DFT results

When trigonal MgSi9C9 in No. 156 (temperature: 300) is calculated with Boltzmann equation in r²SCAN, the average lattice thermal conductivity at 300 K from the Boltzmann transport equation with r2SCAN is 102.24 W/(m K), the lowest directional κ_L at 300 K (r2SCAN, phonon BTE) is 45.15 W/(m K), the ratio of κ_L in the most conductive direction to that in the least conductive at 300 K (Boltzmann transport, r²SCAN) is 2.90, the mean phonon Γ/ω at 300 K (r2SCAN BTE) is 0.22 % and the off-diagonal share of the lattice thermal conductivity at 300 K from r2SCAN Boltzmann transport is 0.22 %. We ran Boltzmann equation in r²SCAN on orthorhombic CuNaSb2 in No. 33 (temperature: 300) and found that its average lattice thermal conductivity at 300 K from the Boltzmann transport equation with r2SCAN is 1.01 W/(m K), its lowest directional κ_L at 300 K (r2SCAN, phonon BTE) is 0.79 W/(m K), its ratio of κ_L in the most conductive direction to that in the least conductive at 300 K (Boltzmann transport, r²SCAN) is 1.52, its mean phonon Γ/ω at 300 K (r2SCAN BTE) is 3.28 % and its off-diagonal share of the lattice thermal conductivity at 300 K from r2SCAN Boltzmann transport is 14.36 %. We ran Boltzmann equation in r²SCAN on tetragonal AlC2P in No. 122 (temperature: 300, grain: 20) and found that its average lattice thermal conductivity at 300 K from the Boltzmann transport equation with r2SCAN is 233.31 W/(m K), its lowest directional κ_L at 300 K (r2SCAN, phonon BTE) is 220.16 W/(m K), its ratio of κ_L in the most conductive direction to that in the least conductive at 300 K (Boltzmann transport, r²SCAN) is 1.09, its mean phonon Γ/ω at 300 K (r2SCAN BTE) is 0.20 %, its off-diagonal share of the lattice thermal conductivity at 300 K from r2SCAN Boltzmann transport is 0.00 % and its r2SCAN orientationally averaged lattice thermal conductivity κ_lat for 20 nm grains at 300 K is 22.8 W/(m K). When trigonal IrInAg2O4 in No. 162 (temperature: 300, grain: 50) is calculated with Boltzmann equation in r²SCAN, the average lattice thermal conductivity at 300 K from the Boltzmann transport equation with r2SCAN is 17.90 W/(m K), the lowest directional κ_L at 300 K (r2SCAN, phonon BTE) is 14.83 W/(m K), the ratio of κ_L in the most conductive direction to that in the least conductive at 300 K (Boltzmann transport, r²SCAN) is 1.31, the mean phonon Γ/ω at 300 K (r2SCAN BTE) is 2.27 %, the off-diagonal share of the lattice thermal conductivity at 300 K from r2SCAN Boltzmann transport is 1.81 % and the r2SCAN orientationally averaged lattice thermal conductivity κ_lat for 50 nm grains at 300 K is 7.3 W/(m K). When orthorhombic NbCuLi2Se2S2 in No. 35 (temperature: 300) is calculated with Boltzmann equation in r²SCAN, the average lattice thermal conductivity at 300 K from the Boltzmann transport equation with r2SCAN is 4.41 W/(m K), the κ_lat along the lowest-conductivity axis (T = 300 K, r²SCAN) is 2.32 W/(m K), the r2SCAN anisotropy ratio (max/min) of the lattice thermal conductivity κ_L at 300 K is 3.6, the average frequency-normalised phonon broadening at 300 K at the r2SCAN level is 3.6 % and the off-diagonal share of the lattice thermal conductivity at 300 K from r2SCAN Boltzmann transport is 1.85 %. We ran Boltzmann equation in r²SCAN on cubic ZnS (temperature: 300, grain: 20) and found that its average lattice thermal conductivity at 300 K from the Boltzmann transport equation with r2SCAN is 36.10 W/(m K), its lowest directional κ_L at 300 K (r2SCAN, phonon BTE) is 36.10 W/(m K), its ratio of κ_L in the most conductive direction to that in the least conductive at 300 K (Boltzmann transport, r²SCAN) is 1.00, its mean phonon Γ/ω at 300 K (r2SCAN BTE) is 1.78 %, its off-diagonal share of the lattice thermal conductivity at 300 K from r2SCAN Boltzmann transport is 1.07 % and its r2SCAN orientationally averaged lattice thermal conductivity κ_lat for 20 nm grains at 300 K is 4.5 W/(m K). Experiment gives it a thermal conductivity of 26.5 W/(m K) (zincblende, 273 K). We ran Boltzmann equation in r²SCAN on trigonal Al4Co2O9 in No. 165 (temperature: 300) and found that its average lattice thermal conductivity at 300 K from the Boltzmann transport equation with r2SCAN is 36.52 W/(m K), its κ_lat along the lowest-conductivity axis (T = 300 K, r²SCAN) is 35.7 W/(m K), its ratio of κ_L in the most conductive direction to that in the least conductive at 300 K (Boltzmann transport, r²SCAN) is 1.07, its mean phonon Γ/ω at 300 K (r2SCAN BTE) is 0.49 % and its off-diagonal share of the lattice thermal conductivity at 300 K from r2SCAN Boltzmann transport is 1.74 %. We ran Boltzmann equation in r²SCAN+rVV10 on Ta2CS2 in P3m1 (temperature: 300) (remark: without scattering by electrons; metallic, and in good metals electrons carry most of the heat; the lattice part leaves out scattering by electrons, so may be too high) and found that its average lattice thermal conductivity at 300 K from the Boltzmann transport equation with r2SCAN is 39.26 W/(m K). When SrAl2Te4 in I422 (temperature: 300) is calculated with Boltzmann equation in r²SCAN+rVV10, the average lattice thermal conductivity at 300 K from the Boltzmann transport equation with r2SCAN is 1.68 W/(m K), the lattice thermal conductivity along the least conductive direction at 300 K (dispersion-corrected r2SCAN) is 1.04 W/(m K), the r2SCAN+rVV10 anisotropy ratio (max/min) of the lattice thermal conductivity at 300 K is 2.8, the mean phonon Γ/ω (r2SCAN+vdW, 300 K) is 1.4 % and the off-diagonal share of the lattice thermal conductivity at 300 K from r2SCAN Boltzmann transport is 4.00 %. When orthorhombic AuNa2Sb in No. 63 (temperature: 300) is calculated with Boltzmann equation in r²SCAN+rVV10, the average lattice thermal conductivity at 300 K from the Boltzmann transport equation with r2SCAN is 0.93 W/(m K), the lowest directional κ_L at 300 K (r2SCAN, phonon BTE) is 0.75 W/(m K), the ratio of κ_L in the most conductive direction to that in the least conductive at 300 K (Boltzmann transport, r²SCAN) is 1.54, the mean phonon Γ/ω at 300 K (r2SCAN BTE) is 5.82 % and the off-diagonal share of the lattice thermal conductivity at 300 K from r2SCAN Boltzmann transport is 13.00 %. We ran Boltzmann equation in r²SCAN on tetragonal TiGe2O6 in No. 136 (temperature: 300, grain: 20) and found that its average lattice thermal conductivity at 300 K from the Boltzmann transport equation with r2SCAN is 17.36 W/(m K), its lowest directional κ_L at 300 K (r2SCAN, phonon BTE) is 15.86 W/(m K), its ratio of κ_L in the most conductive direction to that in the least conductive at 300 K (Boltzmann transport, r²SCAN) is 1.28, its mean phonon Γ/ω at 300 K (r2SCAN BTE) is 1.67 %, its off-diagonal share of the lattice thermal conductivity at 300 K from r2SCAN Boltzmann transport is 4.34 % and its r2SCAN orientationally averaged lattice thermal conductivity κ_lat for 20 nm grains at 300 K is 6.9 W/(m K). When LiMg2InSb4 in Pc (temperature: 300) is calculated with Boltzmann equation in r²SCAN, the average lattice thermal conductivity at 300 K from the Boltzmann transport equation with r2SCAN is 1.72 W/(m K), the lowest directional κ_L at 300 K (r2SCAN, phonon BTE) is 1.31 W/(m K), the ratio of κ_L in the most conductive direction to that in the least conductive at 300 K (Boltzmann transport, r²SCAN) is 1.76, the mean phonon Γ/ω at 300 K (r2SCAN BTE) is 3.05 % and the off-diagonal share of the lattice thermal conductivity at 300 K from r2SCAN Boltzmann transport is 5.02 %. When cubic NbAlBa2O6 in No. 225 (temperature: 300, grain: 20) is calculated with Boltzmann equation in r²SCAN, the average lattice thermal conductivity at 300 K from the Boltzmann transport equation with r2SCAN is 8.66 W/(m K), the lowest directional κ_L at 300 K (r2SCAN, phonon BTE) is 8.66 W/(m K), the ratio of κ_L in the most conductive direction to that in the least conductive at 300 K (Boltzmann transport, r²SCAN) is 1.00, the mean phonon Γ/ω at 300 K (r2SCAN BTE) is 1.94 %, the off-diagonal share of the lattice thermal conductivity at 300 K from r2SCAN Boltzmann transport is 5.80 % and the r2SCAN orientationally averaged lattice thermal conductivity κ_lat for 20 nm grains at 300 K is 3.7 W/(m K). We ran Boltzmann equation in r²SCAN on cubic Sc2CdO4 in No. 227 (temperature: 300) and found that its average lattice thermal conductivity at 300 K from the Boltzmann transport equation with r2SCAN is 13.56 W/(m K), its κ_lat along the lowest-conductivity axis (T = 300 K, r²SCAN) is 13.6 W/(m K), its ratio of κ_L in the most conductive direction to that in the least conductive at 300 K (Boltzmann transport, r²SCAN) is 1.00, its mean phonon Γ/ω at 300 K (r2SCAN BTE) is 1.52 % and its off-diagonal share of the lattice thermal conductivity at 300 K from r2SCAN Boltzmann transport is 5.14 %. We ran Boltzmann equation in r²SCAN+rVV10 on trigonal Mg3SbAs in No. 156 (temperature: 300) and found that its average lattice thermal conductivity at 300 K from the Boltzmann transport equation with r2SCAN is 1.14 W/(m K), its lowest directional κ_L at 300 K (r2SCAN, phonon BTE) is 1.09 W/(m K), its ratio of κ_L in the most conductive direction to that in the least conductive at 300 K (Boltzmann transport, r²SCAN) is 1.15, its mean phonon Γ/ω at 300 K (r2SCAN BTE) is 7.20 % and its off-diagonal share of the lattice thermal conductivity at 300 K from r2SCAN Boltzmann transport is 18.00 %. We ran Boltzmann equation in r²SCAN+rVV10 on rhombohedral ScSbTe3 in No. 160 (temperature: 300) and found that its average lattice thermal conductivity at 300 K from the Boltzmann transport equation with r2SCAN is 2.79 W/(m K), its lattice thermal conductivity along the least conductive direction at 300 K (dispersion-corrected r2SCAN) is 1.21 W/(m K), its ratio of κ_L in the most conductive direction to that in the least conductive at 300 K (Boltzmann transport, r²SCAN) is 2.97, its mean phonon Γ/ω (r2SCAN+vdW, 300 K) is 1.7 % and its off-diagonal share of the lattice thermal conductivity at 300 K from r2SCAN Boltzmann transport is 2.09 %. When cubic perovskite TaKO3 (temperature: 300, grain: 20) is calculated with Boltzmann equation in r²SCAN, the average lattice thermal conductivity at 300 K from the Boltzmann transport equation with r2SCAN is 9.92 W/(m K), the lowest directional κ_L at 300 K (r2SCAN, phonon BTE) is 9.92 W/(m K), the ratio of κ_L in the most conductive direction to that in the least conductive at 300 K (Boltzmann transport, r²SCAN) is 1.00, the mean phonon Γ/ω at 300 K (r2SCAN BTE) is 2.42 %, the off-diagonal share of the lattice thermal conductivity at 300 K from r2SCAN Boltzmann transport is 6.67 % and the r2SCAN orientationally averaged lattice thermal conductivity κ_lat for 20 nm grains at 300 K is 7.4 W/(m K). In the lab, TaKO3 (Pm-3m) shows a thermal conductivity of 13.4 W/(m K) (300 K, 3-omega). When chalcopyrite GaAgTe2 (temperature: 300) is calculated with Boltzmann equation in r²SCAN+rVV10, the average lattice thermal conductivity at 300 K from the Boltzmann transport equation with r2SCAN is 1.57 W/(m K), the lowest directional κ_L at 300 K (r2SCAN, phonon BTE) is 1.52 W/(m K), the ratio of κ_L in the most conductive direction to that in the least conductive at 300 K (Boltzmann transport, r²SCAN) is 1.05, the mean phonon Γ/ω at 300 K (r2SCAN BTE) is 3.30 % and the off-diagonal share of the lattice thermal conductivity at 300 K from r2SCAN Boltzmann transport is 6.00 %. When it is measured, the thermal conductivity is 1 W/(m K) (chalcopyrite, 300 K). When thortveitite (Sc2Si2O7) in No. 12 (temperature: 300) is calculated with Boltzmann equation in r²SCAN, the average lattice thermal conductivity at 300 K from the Boltzmann transport equation with r2SCAN is 10.55 W/(m K), the lowest directional κ_L at 300 K (r2SCAN, phonon BTE) is 9.48 W/(m K), the ratio of κ_L in the most conductive direction to that in the least conductive at 300 K (Boltzmann transport, r²SCAN) is 1.25, the mean phonon Γ/ω at 300 K (r2SCAN BTE) is 1.85 % and the off-diagonal share of the lattice thermal conductivity at 300 K from r2SCAN Boltzmann transport is 3.91 %. Experiment gives it a thermal conductivity of 9.3 W/(m K) (polycrystal, 295 K, steady-state thermoreflectance). We ran Boltzmann equation in r²SCAN+rVV10 on monoclinic Se11S in No. 3 (temperature: 300) and found that its average lattice thermal conductivity at 300 K from the Boltzmann transport equation with r2SCAN is 1.50 W/(m K), its lowest directional κ_L at 300 K (r2SCAN, phonon BTE) is 0.64 W/(m K), its ratio of κ_L in the most conductive direction to that in the least conductive at 300 K (Boltzmann transport, r²SCAN) is 4.96, its mean phonon Γ/ω at 300 K (r2SCAN BTE) is 3.10 % and its off-diagonal share of the lattice thermal conductivity at 300 K from r2SCAN Boltzmann transport is 12.00 %. We ran Boltzmann equation in r²SCAN+rVV10 on rhombohedral ScBiSe3 in No. 160 (temperature: 300) and found that its average lattice thermal conductivity at 300 K from the Boltzmann transport equation with r2SCAN is 3.17 W/(m K), its lattice thermal conductivity along the least conductive direction at 300 K (dispersion-corrected r2SCAN) is 1.23 W/(m K), its ratio of κ_L in the most conductive direction to that in the least conductive at 300 K (Boltzmann transport, r²SCAN) is 3.37, its mean phonon Γ/ω (r2SCAN+vdW, 300 K) is 2.2 % and its off-diagonal share of the lattice thermal conductivity at 300 K from r2SCAN Boltzmann transport is 2.54 %. We ran Boltzmann equation in r²SCAN on Cu2CdO4 in I41/a (temperature: 300) and found that its average lattice thermal conductivity at 300 K from the Boltzmann transport equation with r2SCAN is 9.09 W/(m K), its lowest directional κ_L at 300 K (r2SCAN, phonon BTE) is 8.34 W/(m K), its ratio of κ_L in the most conductive direction to that in the least conductive at 300 K (Boltzmann transport, r²SCAN) is 1.27, its mean phonon Γ/ω at 300 K (r2SCAN BTE) is 1.45 % and its off-diagonal share of the lattice thermal conductivity at 300 K from r2SCAN Boltzmann transport is 3.83 %. We ran Boltzmann equation in r²SCAN on tetragonal ordered Mg0.5Zn0.5S in No. 115 (temperature: 300, grain: 20) and found that its average lattice thermal conductivity at 300 K from the Boltzmann transport equation with r2SCAN is 17.57 W/(m K), its lowest directional κ_L at 300 K (r2SCAN, phonon BTE) is 15.05 W/(m K), its ratio of κ_L in the most conductive direction to that in the least conductive at 300 K (Boltzmann transport, r²SCAN) is 1.25, its mean phonon Γ/ω at 300 K (r2SCAN BTE) is 0.96 %, its off-diagonal share of the lattice thermal conductivity at 300 K from r2SCAN Boltzmann transport is 0.52 % and its r2SCAN orientationally averaged lattice thermal conductivity κ_lat for 20 nm grains at 300 K is 4.6 W/(m K). We ran Boltzmann equation in r²SCAN+rVV10 on orthorhombic Al2MgGeN4 in No. 31 (temperature: 300) and found that its average lattice thermal conductivity at 300 K from the Boltzmann transport equation with r2SCAN is 90.10 W/(m K), its lattice thermal conductivity along the least conductive direction at 300 K (dispersion-corrected r2SCAN) is 84.8 W/(m K), its ratio of κ_L in the most conductive direction to that in the least conductive at 300 K (Boltzmann transport, r²SCAN) is 1.10, its mean phonon Γ/ω at 300 K (r2SCAN BTE) is 0.29 % and its off-diagonal share of the lattice thermal conductivity at 300 K from r2SCAN Boltzmann transport is 0.23 %.